[DFT (r2SCAN)] Ba3In2O6 (I4/mmm), uniaxial strain ε = -1.5% along [100]: m_h* (harmonic average over directions) = 0.934 m_e, total energy per atom referenced to zero strain = 0.838 meV/atom, axial stress under uniaxial loading (tensile positive) = -0.941 GPa
[hybrid DFT (HSE06)] CInNbTa (P-3m1): V/N = 15.5 Å³ per atom
[MACE-MPA-0+D3(BJ) (machine-learned potential)] N2O2Pt (R-3m) (remark: doubtful: it relaxed to a cell whose proportions differ from the given one's by over 8%): arithmetic mean of the Voigt and Reuss shear moduli = 28.65 GPa, E_Hill = 72.57 GPa, elastic modulus C11 = 193.9 GPa, elastic modulus C12 = 65.00 GPa, elastic modulus C13 = 2.07 GPa, elastic modulus C33 = 54.33 GPa
[hybrid DFT (HSE06)] H2V2O5 (C2/m): net magnetization = 0.22 Bohr magnetons per atom
[HISS] PdSnU (P63/mmc): N(E) within ~0.2 eV of E_F = 0.268 states/eV per atom, spin polarization near the Fermi level = -1.77 %, largest local magnetic moment (spin contribution) = 2.529 μB [observed: PdSnU (GaGeLi type, P63mc): ordered moment 2 μB (for U, approximate value)]
[rVV10] ordered Al0.75Ga0.25GeSe (R-3m): V/N = 25.4 Å³ per atom
[SevenNet-l3i5 (machine-learned potential)] BiFeNbO6Sr (R3), (0001) in-plane biaxial strain of -1.5%: V/N = 13.6 Å³ per atom
[DFT-PBEsol] L12 Co3V, (001) in-plane biaxial strain of +0.8%: V/N = 10.5 Å³ per atom [observed: unstrained Co3V (P6/mmm): volume 11.21 Å³/atom (diffraction)]